According to PBE, Sr2SnPbO6 (space group P4/mmm) has a ρ of 6.705 g cm⁻³, an avg. NN distance rNN of 2.241 Å, a unit-cell parameter a of 4.195 Å, a lattice parameter c of 8.404 Å and a Sn-site bond length averaged over the 6 nearest neighbours of 2.075 Å.

According to PBE+D3(BJ), SbNbO4 (space group P-6m2) has a ρ of 5.931 g cm⁻³, an avg. NN distance rNN of 2.130 Å, a unit-cell parameter a of 3.056 Å, a lattice parameter c of 9.647 Å and an O-site bond length averaged over the 3 nearest neighbours of 2.130 Å. Experiment gives SbNbO4 (stibiocolumbite, Pna21) a density of 5.68 g/cm³ (calculated from unit cell, X-ray).

According to PBE, HgZn3Te4 (space group P3m1) has a ρ of 6.019 g cm⁻³, an avg. NN distance rNN of 2.702 Å, a unit-cell parameter a of 4.440 Å, a lattice parameter c of 14.66 Å and a Hg-site bond length averaged over the 4 nearest neighbours of 2.825 Å.

At the PBE level, rutile GeO2 (space group P42/mnm) (started as Pnnm) shows a ρ of 6.010 g cm⁻³, an avg. NN distance rNN of 1.892 Å, a unit-cell parameter a of 4.470 Å, a lattice parameter c of 2.894 Å and a shortest Ge–X distance (X any atom) of 1.892 Å. In the lab, GeO2 (P42/mnm) shows a density of 6.28 g/cm³ (rutile, 298 K) and a = 4.397, c = 2.862 Å (rutile type).

According to PBE, CuInHfTiO6 (space group R3) has a ρ of 6.855 g cm⁻³, an avg. NN distance rNN of 1.997 Å, a unit-cell parameter a of 5.312 Å, a lattice parameter c of 14.89 Å and an In-site bond length averaged over the 6 nearest neighbours of 2.224 Å.

According to PBEsol, B2 CoFe (space group Pm-3m) has a ρ of 8.662 g cm⁻³, an avg. NN distance rNN of 2.427 Å, a unit-cell parameter a of 2.802 Å and a shortest Co–X distance (X any atom) of 2.427 Å. As measured, it has a density of 8.23 g/cm³ (wairauite, calculated from X-ray cell) and a = 2.856 Å.

At the PBEsol level, PbCo2TiO6 (space group R3) shows a ρ of 7.380 g cm⁻³, an avg. NN distance rNN of 1.957 Å, a unit-cell parameter a of 5.146 Å, a lattice parameter c of 13.80 Å and a Co-site bond length averaged over the 6 nearest neighbours of 1.978 Å.

At the PBEsol level, Sn2Pb3Ge5 (space group R3m) shows a ρ of 6.674 g cm⁻³, an avg. NN distance rNN of 2.685 Å, a unit-cell parameter a of 4.412 Å, a lattice parameter c of 54.12 Å and a Pb-site bond length averaged over the 4 nearest neighbours of 2.722 Å.